## HfTi₂S₆ (P3̄1m, trigonal)
rVV10 results
V/N: 20.6 Å^3/atom

## Zr₃Pt₂RuZn₃ (P6̄2m, hexagonal)
r2SCAN+SOC results
V/N: 17.1 Å^3/atom

## AlB2-type vanadium diboride, under uniaxial strain of +1.5% in the [0001] direction
r2SCAN meta-GGA results
V/N: 7.8 Å^3/atom
experiment: unstrained VB2 (P6/mmm): volume 7.82 Å³/atom (diffraction)

## BeSnPAs (Cc, monoclinic)
HSE06 hybrid DFT results
V/N: 20.9 Å^3/atom

## Ag₃InGa₂O₆ (C2/m, monoclinic)
DFT (PBEsol) results
V/N: 12.7 Å^3/atom

## Al4Si4AsP3 (Cm)
r2SCAN meta-GGA results
V/N: 20.9 Å^3/atom

## antifluorite Be₂Si
HSE06 hybrid DFT results
V/N: 12.2 Å^3/atom

## LaCaAuAg (F4̄3m, cubic)
PET-OMat-S (machine-learned potential) results
V/N: 26.1 Å^3/atom

## black elemental phosphorus (Cmce, orthorhombic), under uniaxial strain of -0.75% in the [100] direction
SCAN+rVV10 results
V/N: 19.6 Å^3/atom
experiment: unstrained P (Cmce): volume 19.03 Å³/atom (293 K, diffraction)

## PdAu2Zn (P4mm)
PET-OMat-S (machine-learned potential) results
V/N: 16.3 Å^3/atom

## magnesium aluminium oxide (Cmcm, orthorhombic)
SG4 results
V/N: 8.5 Å^3/atom
experiment: MgAl2O4 (Fd-3m): volume 9.87 Å³/atom (diffraction)

## ZrTiPt₂Si₂ (P4̄m2, tetragonal)
sX-LDA results
V/N: 17.2 Å^3/atom

## zinc-blende ZnS (F4̄3m, cubic), -1% equibiaxial strain in (110)
Stillinger-Weber (force field) results
V/N: 19.6 Å^3/atom
experiment: unstrained ZnS (F-43m): volume 19.84 Å³/atom (diffraction)

## BaSb (C2/m, monoclinic)
DFT (PBEsol) results
V/N: 38.1 Å^3/atom

## YNbS₄ (C2/c, monoclinic)
DFT (PBEsol) results
V/N: 20.8 Å^3/atom

## Hg₂SnGeAs₄ (I4̄2m, tetragonal)
HSE06 hybrid DFT results
V/N: 26.9 Å^3/atom